Calculated properties

Within DFT-r2SCAN, AcAl3EuO7 (space group #4) is found to have a site moments (Eu) of 6.74 μB.

Cs4IO5 (space group #79) was studied in r2SCAN+rVV10, where its site moments (I) equals 0.05 μB.

BiO2PuY (space group #107) was studied in DFT-r2SCAN, where its site moments (Bi) equals -0.05 μB and its site moments (Pu) equals 4.21 μB.

Within DFT-r2SCAN, CoNi2 (space group #63) is found to have a site moments (Co) of 2.03 μB.

Within DFT-r2SCAN, Cr2Rh5Ge (space group Pbam) is found to have a site moments (Cr) of 2.84 μB and a site moments (Ge) of -0.04 μB.

Tutton salt Rb2Cu(SO4)2·6H2O was studied in DFT-r2SCAN, where its site moments (Cu) equals 0.75 μB.

Within DFT-r2SCAN, Ge2LaNiRh (space group #119) is found to have a site moments (La) of 0.05 μB, a site moments (Ni) of 0.57 μB and a site moments (Rh) of 0.35 μB.

Cr5W (space group #65) was studied in DFT-r2SCAN, where its site moments (W) equals -0.75 μB.

Zr3CoN (space group Cmcm) was studied in DFT-r2SCAN, where its site moments (Co) equals 1.13 μB.

Within r2SCAN+rVV10, C28H32Br2CuN8O2 (space group #2) is found to have a site moments (Cu) of 0.68 μB.

B2Cs2O7Pu (space group #15) was studied in r2SCAN+U, where its site moments (Pu) equals 1.73 μB.

NaCaCrCl6 (space group P-31c) was studied in r2SCAN+U+rVV10, where its site moments (Cr) equals 2.75 μB.

Within r2SCAN+U, Cr2ZrTaO8 (space group Cmmm) is found to have a site moments (Cr) of 2.22 μB.

Ac2Cs2NpS6 (space group #12) was studied in r2SCAN+rVV10, where its site moments (Np) equals 2.95 μB.

CrO5P2RbS2 (space group #5) was studied in DFT-r2SCAN, where its site moments (Cr) equals 2.46 μB.

NiPt (space group #187) was studied in DFT-r2SCAN, where its site moments (Ni) equals 0.95 μB and its site moments (Pt) equals 0.32 μB. Experiment gives Ni0.5Pt0.5 (alloy, Fm-3m) an ordered moment of 0.28 μB (for Ni, magnetic diffuse neutron scattering) and an ordered moment of 0.17 μB (for Pt, magnetic diffuse neutron scattering).

Tl3Cu2HgF9 (space group P-3m1) was studied in DFT-r2SCAN, where its site moments (Cu) equals 0.76 μB.

GeInSr4 (space group #15) was studied in DFT-r2SCAN, where its site moments (In) equals 0.14 μB.

Within DFT-r2SCAN, OSc6Sn2 (space group #164) is found to have a site moments (Sc) of 0.36 μB and a site moments (Sn) of -0.10 μB.

Fe3Pt2Rh3 (space group #47) was studied in DFT-r2SCAN, where its site moments (Pt) equals 0.03 μB.

Within DFT-r2SCAN, O6PdRuSr (space group #149) is found to have a site moments (Ru) of 1.04 μB.

Within DFT-r2SCAN, Ni9Pt2Sb (space group P4/mmm) is found to have a site moments (Pt) of 0.29 μB.

Within r2SCAN+U, titanium trifluoride (space group #15) is found to have a site moments (Ti) of 0.72 μB.

Ca2GdBiO6 (space group R3) was studied in DFT-r2SCAN, where its site moments (Gd) equals 6.83 μB.